DFT results

## tetragonal Zr$_{4}$Mg$_{3}$LiN$_{8}$ (P$\bar{4}$m2)
DFT (r2SCAN) results
maximum local magnetic moment: 0.23 μB
saturation magnetisation μ_0M_s: 0.05 T
abs(P(E$_{F}$)): 55 %
energy by which FM order is favored over the best competing order: 6 meV per magnetic atom

## Tb₁₈CuAl₅ (No. 189)
DFT (r2SCAN) results
remark: 4f moments left out; the magnetic order is undecided
maximum local magnetic moment: 0.05 μB
saturation magnetisation μ_0M_s: 0.01 T
abs(P(E$_{F}$)): 3 %
energy by which FM order is favored over the best competing order: 1.6 meV per magnetic atom

## rhombohedral Zr$_{3}$CrSc$_{3}$MgN$_{8}$ (R$\bar{3}$m)
DFT (r2SCAN) results
remark: the magnetic order is undecided
maximum local magnetic moment: 2.43 μB
saturation magnetisation μ_0M_s: 0.00 T
abs(P(E$_{F}$)): 0.00 %
energy by which FM order is favored over the best competing order: -1.6 meV per magnetic atom

## monoclinic Mg$_{4}$CuO$_{5}$ (C2/m)
r²SCAN+U+rVV10 results
remark: the magnetic order is undecided
maximum local magnetic moment: 0.72 μB
saturation magnetisation μ_0M_s: 0.13 T
energy by which FM order is favored over the best competing order: 0.0 meV per magnetic atom

## CaN4 (Pnma)
DFT (r2SCAN) results
maximum local magnetic moment: 0.19 μB
saturation magnetisation μ_0M_s: 0.00 T
energy by which FM order is favored over the best competing order: -28 meV per magnetic atom

## tetragonal Bi$_{2}$PtNbHf$_{4}$ (I4/mcm)
DFT (r2SCAN) results
remark: the magnetic order is undecided
maximum local magnetic moment: 0.10 μB
saturation magnetisation μ_0M_s: 0.05 T
abs(P(E$_{F}$)): 11 %
energy by which FM order is favored over the best competing order: 2 meV per magnetic atom

## MnSnSiO6 (P312)
r²SCAN+U results
maximum local magnetic moment: 2.54 μB
saturation magnetisation μ_0M_s: 0.00 T
energy by which FM order is favored over the best competing order: -2 meV per magnetic atom

## monoclinic FeZnCa$_{2}$Si$_{4}$O$_{12}$ (C2)
r²SCAN+U results
maximum local magnetic moment: 3.48 μB
saturation magnetisation μ_0M_s: 0.00 T
energy by which FM order is favored over the best competing order: -1 meV per magnetic atom

## Fe2Rh3Al (P-3m1)
DFT (r2SCAN) results
maximum local magnetic moment: 3.41 μB
saturation magnetisation μ_0M_s: 1.30 T
abs(P(E$_{F}$)): 77 %
energy by which FM order is favored over the best competing order: 7 meV per magnetic atom

## cubic Ru$_{4}$CuLiO$_{8}$ (F$\bar{4}$3m)
DFT (r2SCAN) results
maximum local magnetic moment: 0.95 μB
saturation magnetisation μ_0M_s: 0.47 T
abs(P(E$_{F}$)): 91 %
energy by which FM order is favored over the best competing order: 10 meV per magnetic atom

## orthorhombic Co$_{4}$KTe$_{4}$ (Amm2)
DFT (r2SCAN) results
maximum local magnetic moment: 2.09 μB
saturation magnetisation μ_0M_s: 0.00 T
energy by which FM order is favored over the best competing order: -8 meV per magnetic atom

## Ag2CoFeO4 (R-3m)
r²SCAN+U results
maximum local magnetic moment: 3.97 μB
saturation magnetisation μ_0M_s: 0.00 T
energy by which FM order is favored over the best competing order: -8 meV per magnetic atom

## wilkmanite (Ni$_{3}$Se$_{4}$)
DFT (r2SCAN) results
maximum local magnetic moment: 0.88 μB
saturation magnetisation μ_0M_s: 0.04 T
abs(P(E$_{F}$)): 41 %

## rhombohedral Al$_{2}$Ni$_{4}$MnSi (R$\bar{3}$m)
DFT (r2SCAN) results
maximum local magnetic moment: 3.67 μB
saturation magnetisation μ_0M_s: 0.00 T
abs(P(E$_{F}$)): 0.00 %
energy by which FM order is favored over the best competing order: -27 meV per magnetic atom

## YF2 (I4/mmm)
DFT (r2SCAN) results
remark: the magnetic order is undecided
maximum local magnetic moment: 0.20 μB
saturation magnetisation μ_0M_s: 0.22 T
abs(P(E$_{F}$)): 31 %

## tetragonal V$_{2}$MgO$_{4}$ (I4$_{1}$/a)
r²SCAN+U results
maximum local magnetic moment: 1.51 μB
saturation magnetisation μ_0M_s: 0.00 T
energy by which FM order is favored over the best competing order: -24 meV per magnetic atom
measured: V2MgO4 (tetragonally distorted spinel, I-4m2): ordered moment 0.47 μB (for V, neutron diffraction)